Ca3Si2As4 (P21/c): theory against experiment

### Volume
| source | value | notes |
|---|---|---|
| r2SCAN | 23.78 Å³/atom | calculated |
| HSE06 | 23.84 Å³/atom | calculated |
| expt. | 23.92 Å³/atom | diffraction |